crystal & symmetry & system & functional & result & experiment \\
\hline
thorium osmium selenide (Th$_4$OsSe$_3$) & P2/c, No. 13 & - & r2SCAN+rVV10 & incompressibility 82 GPa & - \\
copper manganese chromium oxide (Cu$_7$MnCr$_8$O$_{32}$) & P$\bar{1}$, No. 2 & - & Slack's formula on r2SCAN+U's elastic constants & Slack-model lattice thermal conductivity κ$_L$ at 300 K 1.5 W/(m K) & - \\
magnesium indium nitride (Mg$_2$InN) & P6$_3$/mmc, No. 194 & - & r2SCAN meta-GGA & shear modulus of elasticity 23 GPa; modulus of elasticity 61 GPa & - \\
TbPd5Al2 & I4/mmm & - & r2SCAN meta-GGA & formation energy -0.97 eV per atom & - \\
vanadium sulfide (V$_3$S$_4$) & P6$_3$/m, No. 176 & NM calculation & r2SCAN+rVV10 & cell volume per atom 16.3 Å³ per atom & V3S4 (P63/m): volume 16.99 Å³/atom (295 K, diffraction) \\
LaPt5Sn3 & Cmcm & - & r2SCAN meta-GGA & formation energy -0.67 eV per atom & - \\
vanadium sulfide (VS$_2$) & R3m, No. 160 & - & r2SCAN+rVV10 & formation energy -1.06 eV per atom & - \\
samarium nickel silicide (SmNiSi$_3$) & Cmmm, No. 65 & (001) surface, NM calculation & r2SCAN meta-GGA & E$_{surf}$ 1.72 J/m2 & - \\
lanthanum thorium nitride (LaTh$_4$N$_5$) & I4/m, No. 87 & (100) surface & r2SCAN+rVV10 & E$_{surf}$ 1.57 J/m2 & - \\
intermetallic BaPt$_5$ & P6/mmm, No. 191 & - & r2SCAN meta-GGA & shear modulus of elasticity 67 GPa; modulus of elasticity 176 GPa & - \\
(113) intermetallic PrNi$_2$Bi$_2$ surface & P4/nmm, No. 129 & NM calculation & r2SCAN meta-GGA & E$_{surf}$ 0.75 J/m2 & - \\
Al2GeTe & I-42d & (110) surface & r2SCAN meta-GGA & E$_{surf}$ 0.68 J/m2 & - \\